Simulation summary

Within ωB97X, a neutral S monovacancy (V(S)) in SrS2 (strontium disulfide) (C2/c, No. 15) (supercell size: 24 atoms) is found to have a theoretical widest DOS gap near the Fermi level EF of 7.450 eV and a theoretical ε(lowest unoccupied) − ε(highest occupied) of 7.450 eV. As measured, SrS2 (C2/c) has a band gap of 2.47 eV (nanostructure, diffuse reflectance). Sb at the Ge position (Sb(Ge)) (site 2 of 11) in Ge11Si5 (Cm, No. 8) (x_Sb = 9.09%) was studied in mBEEF, where its theoretical widest DOS gap near the Fermi level EF equals 0.622 eV and its theoretical ε(lowest unoccupied) − ε(highest occupied) equals 0.000 eV. A neutral O interstitial in Ag3AuS2 (C2/c) (24-atom cell) was studied in PBEsol0, where its theoretical widest DOS gap near the Fermi level EF equals 2.303 eV and its theoretical ε(lowest unoccupied) − ε(highest occupied) equals 2.303 eV. Within DFT-HSE06, Sr7TaO8 (I4/mmm) (far pair) is found to have a theoretical widest DOS gap near the Fermi level EF of 3.039 eV and a theoretical ε(lowest unoccupied) − ε(highest occupied) of 0.000 eV.